Calculated properties

| Compound | Symmetry | Case | Functional | Remark | Volume [Å³ per atom] | expt. |
|---|---|---|---|---|---|---|
| Ag2TaNbO6 | #123 | - | DFT (PBE) | - | 12.7 | - |
| CoPdNiSi6 | #156 | - | r2SCAN meta-GGA | - | 13.7 | - |
| VSnS3Se | #11 | +0.75% uniaxial strain along [001] | PBE+D3(BJ) | - | 20.5 | - |
| HfTi3S7Se | #156 | at 4.5 GPa | PBE+D3(BJ) | - | 17.7 | - |
| SiGe | P63mc | started as P63mc | GFN1-xTB (tight binding) | - | 23.1 | - |
| BiSbSeTe2 | #12 | +1.6% biaxial strain in the (100) plane | rev-vdW-DF2 | - | 32.2 | - |
| Co2Ni2PtSi3 | #6 | - | SevenNet-l3i5 (machine-learned potential) | doubtful: it relaxed to a cell whose proportions differ from the given one's by over 8% | 12.8 | - |
| Pd4Ge2Si3 | #38 | - | DFT (PBE) | - | 16.0 | - |
| SrSnO3 | #148 | - | PET-MAD-S 1.6 (machine-learned potential) | - | 14.7 | SrSnO3 (Pnma): volume 13.13 Å³/atom (diffraction) |
| Ga | Cmce | at 8 GPa | PET-OMat-S (machine-learned potential) | - | 18.0 | Ga (Cmce) at ambient pressure: volume 19.47 Å³/atom (diffraction) |
| BiSbS3 | #160 | - | r2SCAN+D4 | - | 25.4 | - |
| Zn3PSb | #25 | - | DFT (PBEsol) | - | 20.6 | - |
| TaWCo6 | #187 | +1.5% biaxial strain in the (0001) plane | DFT (PBE) | - | 12.0 | - |
| BaCaZrTiO6 | F-43m | - | PBE+U | - | 13.6 | - |
| Mg2CdHg3O6 | #146 | +1% biaxial strain in the (0001) plane | CHGNet 0.3.0 (machine-learned potential) | - | 16.1 | - |
| wurtzite GaAs | #186 | - | DFT (PBEsol) | - | 23.0 | GaAs (F-43m): volume 22.59 Å³/atom (diffraction) |